Computed values

Compound	Space group	System	Theory	Remark	Result	lab value
Ga3Hf5	P63/mcm, hexagonal	-	GGA-PBEsol	doubtful: the average over energy may be far from the value at the Fermi level itself, and can even change the other way	near-Fermi-level density of states (DOS, window half-width ≈ 0.4 eV) 0.672 states/eV per atom	-
TiZrSr2O6	I4/m, tetragonal	-	PET-MAD-S 1.6+D3(BJ) (machine-learned potential)	-	mean atomic volume 12.8 Å3/atom	-
Ga2Te2ClI	P2/m, monoclinic	ultrathin sheet, 1-layer	PBE+D3(BJ)	-	energy of cleavage 0.25 J/m2	-
AlInGa2Zn2O8	Pm	-	GGA-PBE	-	conduction-band effective mass 0.24 m0	-
Re3MoO12	P4/mmm	neutral O vacancy (site 1 of 4), 32-atom cell	AM05	-	near-Fermi-level density of states (DOS, window half-width ≈ 0.4 eV) 0.274 states/eV per atom	-
AlN	F-43m	-	DFT-LDA	-	mean atomic volume 10.3 Å3/atom	AlN (P63mc): volume = 10.43 Å³/atom (diffraction)
Sn4Cu3Au	P-3m1, trigonal	(10-10)-oriented surface, 11.0 Å thick layer	GGA-PBE	-	near-Fermi-level density of states (DOS, window half-width ≈ 0.2 eV) 0.470 states/eV per atom	-
orthorhombic zinc germanium nitride	-	-	HSE06@PBE	-	computed energy band gap 3.00 eV	band gap = 3.4 eV (photoluminescence)
PtSrSi	P213, cubic	-	PET-MAD-S 1.6 (machine-learned potential)	-	mean atomic volume 23.0 Å3/atom	-
Zr2ScRu3P3	Amm2	-	MACE-MPA-0 (machine-learned potential)	-	transverse wave speed cT in a polycrystalline solid 3.458 km s⁻¹; Debye temperature ΘD from the average sound velocity 464.4 K	-
LaO (lanthanum monoxide)	F-43m, cubic	-	GGA-PBEsol	doubtful	near-Fermi-level density of states (DOS, window half-width ≈ 0.4 eV) 1.306 states/eV per atom	-
BiSbSTe2	Pm	-	PET-OMat-S (machine-learned potential)	-	bulk modulus B0 13 GPa	-
ordered GaP0.8As0.2	Cm, monoclinic	-	PBE+D3	doubtful: it includes the strain energy of another functional's geometry	formation energy from the elements -0.41 eV per atom	-
BeZnS2	R3m	(11-20) surface, 7.2 Å film	GGA-PBEsol	-	ionization potential (IP) 6.31 eV	-
ordered Hf0.5Ti0.5O2	P2/c, monoclinic	(001)-oriented surface, 10.3 Å thick layer	GGA-PBE	-	computed energy band gap 2.27 eV	Hf0.5Ti0.5O2 (orthorhombic, Pbcn): optical gap = 3.42 eV (film, annealed, indirect allowed transition, XPS Hf:Ti 0.38:0.62, optical absorption)
MnCdSSe	R3m, rhombohedral	(11-20)-oriented surface, 5.7 Å thick layer	DFT-LDA	not the ground state; doubtful: it includes the strain energy of another functional's geometry	surface energy per unit area 0.83 J/m2	-
WS2 (tungsten disulfide)	P63/mmc, hexagonal	ultrathin sheet, 1-layer	GGA-PBEsol	-	conduction-band effective mass 0.31 m0	-
MgCd2ZnO4	P3m1	Cu substituting for Cd (site 1 of 2), 1 in 8	GGA-PBE	doubtful: the moment doesn't fit the electron count, so bands are partly filled on this k-mesh	total spin moment per cell 1.11 μ_B; largest local magnetic moment (spin contribution) 0.616 μ_B	-
trigonal tellurium	-	-	r²SCAN	-	computed energy separation between the highest filled and lowest empty states 0.128 eV	-
Ga2Zr3	P4/mbm, tetragonal	(100)-oriented surface, 3.7 Å thick layer	GGA-PBE	-	WF 3.79 eV	-
WZ indium phosphide	-	(11-20)-oriented surface, 14.7 Å thick layer	HSE06@PBE	-	computed energy band gap 1.63 eV	InP (P63mc): band gap = 1.42 eV (nanostructure, 300 K, photoluminescence)
CrTiSb2	P-3m1, trigonal	-	r²SCAN	doubtful	total magnetic moment per atom 0.47 μB/atom	-
Mg3CdH5F3	Amm2	-	SevenNet-0 (machine-learned potential)	-	formation energy from the elements -1.19 eV per atom	-
Mg2GeHfO6	R3, rhombohedral	substitutional Bi on the Hf site, substitution level 1/4	optB86b-vdW	doubtful: it includes the strain energy of another functional's geometry	ΔE_sub 8.13 eV	-